DFT results

Compound & Symmetry & System & Method & Remark & Result & experiment \\
\hline
TaTi2W4Al & P4/mmm & - & LDA (VWN) & - & calculated band gap 0.0 eV & - \\
SnPb2S3 & I4/mmm & - & DFT-LDA & - & volume 24 Å³ per atom & - \\
lanthanum titanium aluminum oxide La3TiAl2O9 & P4/mmm & +1% (001) biaxial strain & DFT (PBEsol) & - & strain normal to the (001) plane -0.832 % & - \\
SnS2 & - & sheet & DFT (PBE) & without LO-TO splitting & top optical phonon 346 cm⁻¹ & - \\
sodium lithium titanium oxide NaLiTi4O8 & F-43m & - & AM05 & doubtful: it includes the strain energy of another functional's geometry & energy of formation -3.0 eV per atom & - \\
Pb3ICl5 & - & two-dimensional structure & DFT (PBEsol) & - & mean electron mass 0.39 electron masses & - \\
half-Heusler TiNiSn & F-43m & - & DFT (PBE) & - & volume 18 Å³ per atom & volume = 17.47 Å³/atom (diffraction) \\
Ta2Al3C4 & P63/mmc & at 7.5 GPa & r2SCAN meta-GGA & - & volume 11 Å³ per atom & - \\
rock-salt CdTe & Fm-3m & - & SCAN & - & volume 28 Å³ per atom & CdTe (F-43m): volume = 34.01 Å³/atom (diffraction) \\
Zr-Nb compound ZrNb & Cmmm & - & MACE-MPA-0 (machine-learned potential) & - & shear modulus (Hill average) 21.53 GPa; Young's modulus (Hill average) 60.70 GPa; Poisson's ratio (Hill average) 0.410; longitudinal speed of sound in a polycrystal 4.344 km/s; transverse speed of sound in a polycrystal 1.699 km/s; elastic Debye temperature 209.5 K & Nb0.5Zr0.5 (alloy, bcc, Im-3m): Debye temperature = 238 K (calorimetric) \\
Fe6GaBi & P-6m2 & - & DFT (PBE) & - & energy of formation 0.2 eV per atom & - \\
Zr-Fe-Au-In compound ZrFeAuIn & P4mm & - & DFT (PBE) & - & density of states within about 0.2 eV of the Fermi level 0.570 states/eV per atom; mean Fermi velocity 3.545 10⁵ m/s; largest spin moment on one atom 1.741 μB & - \\
bismuth sulfide BiS2 & P63/mmc & - & DFT-LDA & doubtful: it includes the strain energy of another functional's geometry & energy of formation 0.0 eV per atom & - \\
InAlSeTe & P3m1 & - & HSE06@PBE & - & calculated band gap 1.0 eV & - \\
Hf2ZrSiO8 & Amm2 & - & PET-OMAD-S+D3(BJ) (machine-learned potential) & - & volume 10 Å³ per atom & - \\
CdZnSSe & P3m1 & - & PBE0@PBE & - & calculated smallest direct gap 2.290 eV & Cd0.5Zn0.5S0.5Se0.5 (wurtzite, P63mc): band gap = 2.45 eV (film, 300 K, optical transmission) \\
B2 AgF & - & - & SCAN & doubtful & density of states within about 0.2 eV of the Fermi level 0.057 states/eV per atom & - \\
Ge2Si & I-4m2 & - & DFT (PBEsol) & - & calculated band gap 0.4 eV & - \\
Zr-Rh-Ga compound Zr2RhGa & Pmmm & - & DFT (PBEsol) & - & energy of formation -0.6 eV per atom & - \\
hafnium tin oxide Hf3SnO8 & P-4m2 & under 12 GPa pressure & DFT (PBE) & - & volume 11 Å³ per atom & - \\
cubic BaTiO3 & - & uniaxially strained by -1% along [001] & DFT-LDA & doubtful: the differences between the cells may be largely numerical noise or rounding & hole mass (harmonic mean over directions) 1.070 m_e & - \\
Ca-Co-Ag compound Ca2CoAg & P4/mmm & -1% (001) biaxial strain & DFT (PBEsol) & - & volume 21 Å³ per atom & - \\
Na5AlSe2S2 & P21 & - & DFT-LDA & - & mean electron mass 0.23 electron masses & - \\
Hg5Se4Te & I-4m2 & uniaxially strained by -2% along [001] & r2SCAN meta-GGA & - & lattice constant a 4.488 Å; lattice constant c 30.51 Å; density 7.818 g/cm³; mean distance to the nearest neighbour 2.701 Å; shortest distance from Te to its first shell of neighbours 2.812 Å; longest distance from Te to its first shell of neighbours 2.812 Å & - \\